First-principles data

MnZnAsCl (space group Cm) by PBE+D3(BJ) => hole mass (harmonic mean over directions) 0.229 m_e, largest spin moment on one atom 4.224 μB
tetragonal LiH2N, (110)-plane biaxial strain: -1.5% by PET-MAD-S 1.6 (machine-learned potential) => energy relative to the unstrained cell 0.761 meV/atom, mean in-plane stress, positive in tension -1.051 GPa
TiSiC2 (space group R3m), +1.6% uniaxial strain along [0001] by DFT (PBEsol) => lowest optical phonon at the zone centre (negative if imaginary) 162.0 cm⁻¹
ordered In0.25Ga0.75N (space group Pm), +2% [010] uniaxial strain, lateral dimensions fixed by SCAN => mean electron effective mass 0.12 electron masses
ZrSi5N8 (space group R-3m) by DFT (PBE) => hole mass (harmonic mean over directions) 0.618 m_e
PbHgSe2 (space group P-6m2) by r²SCAN+rVV10 (remark: doubtful) => lattice constant c 17.81 Å
ordered SrHf0.5Ti0.5O3 (space group P4mm) by SevenNet-0 (machine-learned potential) => energy relative to the P4/mmm structure -0.15 meV/atom
Th2AsO2I (space group P4mm) by DFT (PBEsol) (remark: without LO-TO splitting) => highest zone-center phonon frequency 456 cm⁻¹
B2 W0.5Mo0.5, +1.5% equibiaxial strain in (001), other strain components zero by PET-MAD-S 1.6 (machine-learned potential) => energy relative to the unstrained cell 11.29 meV/atom, mean in-plane stress, positive in tension 7.604 GPa
L12 Ni3Fe (space group Pm-3m), (110)-plane biaxial strain: +0.8% by DFT (PBEsol) => net magnetic moment 1.17 μB per atom [measured: unstrained Ni3Fe (Cu3Au type, Pm-3m): saturation moment per atom = 1.2 μB (0 K, ordered state)]
A-site-ordered perovskite BaLaCo2O6 by hybrid DFT (HSE06) (remark: doubtful) => net magnetic moment 0.70 μB per atom [measured: saturation moment per atom = 0.4 μB (5 K, SQUID magnetometry)]
ordered Cd1.5Mg0.5SnO4 (space group Pm), +2% equibiaxial strain in (100), other strain components zero by DFT (PBEsol) => mean distance to the nearest neighbour 2.130 Å, shortest distance from Cd to its first shell of neighbours 2.230 Å, longest distance from Cd to its first shell of neighbours 2.618 Å
S (space group C2/m) by DFT (PBEsol) => volume 16.9 Å³ per atom [measured: S (Fddd): volume = 25.52 Å³/atom (diffraction)]
ordered W0.875Mo0.125 (space group P-4m2), uniaxial strain ∥ [110]: +1.5% by DFT (PBEsol) => calculated band gap 0.00 eV
Bi4PO4I (space group C2/m) by SevenNet-l3i5 (machine-learned potential) => formation energy -0.84 eV per atom
ordered Ba0.5Ca0.5HfO3 (space group Pm), keeping the BaCaTi2O6 lattice by DFT (PBEsol) => mean distance to the nearest neighbour 2.059 Å, mean distance from the Hf site to its 6 nearest neighbours 1.971 Å
ordered LiGa0.5Al0.5O2 (space group C2/m) by RPBE => volume 9.1 Å³ per atom
VOBr, two-dimensional (2D) nanosheet, +2% uniaxial strain along the shortest lattice vector by DFT (PBE) => work function 5.03 eV
Cs4MnNi3F12 (space group R-3m) by PBE+U => net magnetic moment 0.05 μB per atom
MoP (space group P63/mmc), +3% equibiaxial strain in (0001), other strain components zero by DFT-LDA (remark: without LO-TO splitting) => highest zone-center phonon frequency 433 cm⁻¹ [measured: unstrained MoP (P-6m2): highest zone-centre phonon = 409 cm⁻¹ (single crystal, Raman at room temperature)]
Ir2NiCu3 (space group P-3m1) by MACE-MPA-0 (machine-learned potential) => lowest optical phonon at the zone centre (negative if imaginary) 52.84 cm⁻¹
InGaAl2N4 (space group P3m1) by DFT (PBE) => hole mass (harmonic mean over directions) 0.741 m_e
ordered KTa0.5Nb0.5O3 (space group Fm-3m) by DFT (r2SCAN) => energy relative to the P4mm structure 2.59 meV/atom
LiMg14Ti (space group Amm2) by SevenNet-0 (machine-learned potential) => volume 22.2 Å³ per atom